Simulation summary

TeO₂ (C2/c, No. 15), +4.5% shear strain between [100] and [010] by r2SCAN+D3(BJ) -> direction-averaged hole mass m_h (harmonic mean) 0.985 m0, E_strained − E_unstrained 1.753 meV atom⁻¹, shear stress σ_s 0.799 GPa
Fe₂CdSi (P4/mmm, No. 123) by RPA@PBEsol (remark: doubtful: it includes the strain energy of another functional's geometry) -> formation energy 0.1 eV/atom
Hf₂ReS₃Se₃ (Cm, No. 8) by HSE06+D3(BJ) -> cell volume per atom 20 Å³ per atom
RbNaAg₂Te₂ (P3̄m1, No. 164) by PET-MAD-S 1.6 (machine-learned potential) -> bulk modulus K 26 GPa
ErAuAg₄ (F4̄3m, No. 216) by PET-OMat-S (machine-learned potential) (remark: not the ground state) -> polycrystalline longitudinal elastic wave velocity v_l 3.106 km/s, transverse sound velocity v_t of the polycrystalline aggregate 1.304 km/s, Debye temperature from elastic wave velocities 163.1 K
Sb2SnTeSe4 (P1) by evGW0@r2SCAN -> calculated band gap 1.7 eV
BaMg₂Ag₄ (I4/mmm, No. 139) by BEEF-vdW -> average DOS within approximately ±0.2 eV of the Fermi level 0.328 states/eV per atom
Ti₂Mn₂VNiAl₂ (P4̄m2, No. 115) by PET-OMat-S (machine-learned potential) (remark: doubtful: it relaxed to a cell whose proportions differ from the given one's by over 8%) -> formation energy -0.3 eV/atom
HfTa (Pm3̄m, No. 221), -2.25% biaxial strain in the (001) plane by HSEsol (remark: doubtful) -> E_strained − E_unstrained -7.242 meV atom⁻¹
F (Fmmm) by r2SCAN+rVV10 (remark: doubtful) -> direction-averaged hole mass m_h (harmonic mean) 4.327 m0
TiRu4Al3 (P4/mmm) by BLYP (remark: doubtful: it includes the strain energy of another functional's geometry) -> formation energy -0.7 eV/atom
RhPd₃ (Cmmm, No. 65) by RPA@PBEsol (remark: doubtful: it includes the strain energy of another functional's geometry) -> formation energy 0.0 eV/atom
C₄H₆N₆S₃ (C2/c, No. 15) by r2SCAN+D3(BJ) -> formation energy 0.0 eV/atom
RbKCdO2 (I4mm), +3% biaxial strain in the (001) plane by HSE06 -> calculated smallest valence-to-conduction band gap at the same k-point 2.992 eV, median energy of optical excitations 7.806 eV, E_strained − E_unstrained 4.767 meV atom⁻¹, average in-plane stress (tensile positive) 1.054 GPa
K3AlF6 (Fm-3m), +2% biaxial strain in the (001) plane by GW (G0W0@r2SCAN) -> calculated smallest valence-to-conduction band gap at the same k-point 10.39 eV
Ir₂Bi₅O₁₂ (C2/m, No. 12), +1.5% shear strain between [001] and [010] by LDA -> calculated band gap 0.0 eV
CdTiGa₂ (P4/mmm, No. 123) by GGA-PBEsol -> bulk modulus K 105 GPa
CrB-type NbB by LAK -> average DOS within approximately ±0.2 eV of the Fermi level 0.227 states/eV per atom, mean Fermi velocity ⟨v_F⟩ 6.148 10⁵ m/s
Mo3InO9 (P6mm), +2.4% uniaxial strain along [0001] by r²SCAN -> unit-cell parameter a 7.259 Å, c-axis lattice parameter 4.148 Å, calculated density 4.797 g/cc, average nearest-neighbor distance ⟨d_NN⟩ 1.884 Å, shortest Mo nearest-neighbour distance 1.706 Å, maximum distance from Mo to its first-shell neighbors 1.924 Å
YNiSb (F-43m), +1.6% biaxial strain in the (001) plane, other dimensions held by LDA (remark: doubtful: the gap is so narrow that the bands may be inverted) -> effective mass of electrons 0.78 m0
CdMg7S5Se3 (P3m1) by HSE06 -> calculated smallest valence-to-conduction band gap at the same k-point 3.351 eV
MgVF6 (P4/mmm), P4/mmm order with 67% unlike pairs by GGA-PBEsol -> magnetic moment per atom 0.1 μB/atom
n-butane (C₄H₁₀), at 4 GPa by HSE06+D3 -> calculated band gap 9.1 eV
C₁₂H₁₂N₂S₂ (P1̄, No. 2), at 3 GPa by HSE06+D3 -> effective mass of electrons 0.97 m0
Ba₃Mn₂S₆ (I4/mmm, No. 139), spins alternating (110) planes by HSE06 -> calculated band gap 0.0 eV
In₂AlP₃ (Imm2, No. 44) by AM05 -> cell volume per atom 24 Å³ per atom
SnSb₃ (I4/mmm, No. 139) by revTPSS -> average DOS within approximately ±0.2 eV of the Fermi level 0.478 states/eV per atom, ΔE (vs. R3̄m phase) 19.23 meV atom⁻¹
V6SnSb (Pm-3) by GGA-PBEsol -> Poisson's ratio (Hill) 0.336, polycrystalline longitudinal elastic wave velocity v_l 5.948 km/s, transverse sound velocity v_t of the polycrystalline aggregate 2.956 km/s, Debye temperature from elastic wave velocities 404.3 K
MoBiF₆ (R3̄, No. 148) by mBJ (remark: doubtful) -> direction-averaged hole mass m_h (harmonic mean) 3.550 m0
HfZr₃N₄ (C2/m, No. 12), -1.5% uniaxial strain along [100] by vdW-DF2 -> cell volume per atom 13 Å³ per atom
Heusler FeCo₂Ga, at 4.5 GPa by BEEF-vdW -> magnetic moment per atom 1.3 μB/atom [measured: FeCo2Ga (Fm-3m) at ambient pressure: saturation moment per atom = 1.26 μB]
TiO₂(B) (C2/m, No. 12), -1% uniaxial strain along [100] by r²SCAN -> effective mass of electrons 2.09 m0 [measured: unstrained TiO2 (anatase, I41/amd): electron mass = 1 m_e (smallest effective mass, slightly oxygen-deficient)]